Q: What does HSE06 give for FePrO3 perovskite?
A: The cell volume per atom is 12.0 A^3/atom.
Measurements on it find a volume of 11.90 Å³/atom (diffraction).

Task: estimate the r2SCAN result for AlCu5Sc2 in #166.
Answer: cell volume per atom 14.3 A^3/atom